Calculations on AgCd2CCl in P4/mmm (+1.5% shear strain between [100] and [001]) with MACE-MPA-0 (machine-learned potential) yield a total energy per atom referenced to zero strain of 0.192 meV atom⁻¹ and a stress in shear of 0.212 GPa.

Calculations on zinc blende SnGe (at 1.5 GPa) with GGA-PBE yield a length of lattice vector a of 6.152 Å, a mass per unit volume of 5.457 g/cm^3, a mean NN distance of 2.664 Å, a minimum distance from Ge to its nearest neighbors of 2.664 Å, a maximum first-shell Ge–neighbour separation r_max of 2.664 Å and a volume strain εV of -3.059 %.

Calculations on Y2ZrSiO7 in Cm with GGA-PBE (remark: doubtful) yield a mh* (harmonic average over directions) of 5.158 m0.

With GGA-PBE, we obtain for wurtzite zinc monoxide (remark: doubtful) a static dielectric constant κ of 11.1. Measurements on it find a static permittivity of 8.2 (wurtzite, clamped (constant strain), infrared reflectivity).

Calculations on hexagonal Be5Sc in No. 191 (-1% biaxial strain in the (0001) plane) with r²SCAN yield a length of lattice vector a of 4.492 Å, a c-axis lattice parameter of 3.525 Å, a mass per unit volume of 2.427 g/cm^3, a mean NN distance of 2.256 Å, a minimum distance from Be to its nearest neighbors of 2.188 Å and a maximum first-shell Be–neighbour separation r_max of 2.246 Å. As measured, unstrained Be5Sc (CaCu5 type, P6/mmm) has a = 4.55, c = 3.5 Å. As measured, unstrained Be5Sc (P6/mmm) has a density of 2.381 g/cm³ (X-ray density).

Calculations on trigonal CsVMo2O8 in No. 164 with PW91 yield a volume of 19.6 A^3/atom. Measurements on it find a volume of 18.45 Å³/atom (diffraction).

Calculations on tetragonal Ti3Pt3Ge2Si in No. 119 with GGA-PBE yield a length of lattice vector a of 4.213 Å, a c-axis lattice parameter of 17.88 Å, a mass per unit volume of 9.441 g/cm^3 and a mean NN distance of 2.572 Å.

Calculations on tetragonal LaBiAl2O6 in No. 121 (+1.5% uniaxial strain along [100]) with PET-OMat-S (machine-learned potential) yield a volume of 11.1 A^3/atom.

Calculations on monoclinic GeWO5 in No. 6 with mBJ (remark: doubtful) yield a mh* (harmonic average over directions) of 4.118 m0.

With PET-OMAD-S (machine-learned potential), we obtain for fluorite-type magnesium difluoride a volume of 10.0 A^3/atom. As measured, MgF2 (P42/mnm) has a volume of 10.88 Å³/atom (diffraction).

Calculations on Ga3PAs2 in Pmm2 (+3% biaxial strain in the (100) plane, other dimensions held) with GGA-PBEsol yield a mean NN distance of 2.442 Å, a minimum distance from P to its nearest neighbors of 2.415 Å and a maximum first-shell P–neighbour separation r_max of 2.431 Å.

With SCAN, we obtain for orthorhombic Cd2Hg2SSeTe2 in No. 25 (remark: doubtful: it includes the strain energy of another functional's geometry) a ΔHf of -0.38 eV/atom.

With WC, we obtain for cubic Cs2LiSbI6 in No. 225 (at 1.5 GPa) (remark: without LO-TO splitting) a highest-frequency Γ mode without LO–TO splitting of 281 1/cm.

Calculations on hexagonal CoAg2Cu in No. 187 (+1% biaxial strain in the (0001) plane) with GGA-PBE yield a strain along the (0001) plane normal of -0.797 %.

Calculations on monoclinic Li4Mg in No. 12 (+1.5% biaxial strain in the (001) plane) with rev-vdW-DF2 yield a calculated bandgap energy of 0.00 eV.

With GGA-PBEsol, we obtain for rhombohedral SnTiN2 in No. 166 a volume of 12.0 A^3/atom.

With GGA-PBEsol, we obtain for tetragonal PtCd2Zn in No. 123 a ΔHf of -0.12 eV/atom.

Calculations on TiRh in R-3m with PET-OMAD-S (machine-learned potential) yield a ΔHf of -0.55 eV/atom. When TiRh (phase not stated) is measured, the formation enthalpy is -143 kJ/mol (calorimetry at 1400 K, high-temperature mixing calorimetry).

With GGA-PBEsol, we obtain for rhombohedral NaSn2As2 in No. 166 (-0.5% biaxial strain in the (0001) plane) a volume of 25.3 A^3/atom. As measured, unstrained NaSn2As2 (R-3m) has a volume of 25.55 Å³/atom (diffraction).

With MACE-MPA-0 (machine-learned potential), we obtain for vacancy-ordered double perovskite Cs2SnCl6 in Fm-3m (+0.8% uniaxial strain along [001]) a total energy per atom referenced to zero strain of 0.116 meV atom⁻¹ and a uniaxial stress (tension positive) of 0.134 GPa.

With PET-OMat-S (machine-learned potential), we obtain for hexagonal HfAg3 in No. 194 (remark: without LO-TO splitting) a highest-frequency Γ mode without LO–TO splitting of 158 1/cm.

Calculations on cubic Ba2BiTaO6 in No. 225 (+0.75% uniaxial strain along [001]) with GGA-PBE yield a mass per unit volume of 7.705 g/cm^3, a mean NN distance of 2.249 Å, a minimum distance from Bi to its nearest neighbors of 2.330 Å, a maximum first-shell Bi–neighbour separation r_max of 2.357 Å and a mean transverse normal strain of -0.153 %.

With GGA-PBE, we obtain for trigonal Ti2CN in No. 156 (-2.4% uniaxial strain along [0001]) a mean transverse normal strain of 0.541 %.

With GGA-PBE, we obtain for tetragonal BaSrTiRuO6 in No. 99 (-0.75% biaxial strain in the (110) plane) a calculated bandgap energy of 0.00 eV.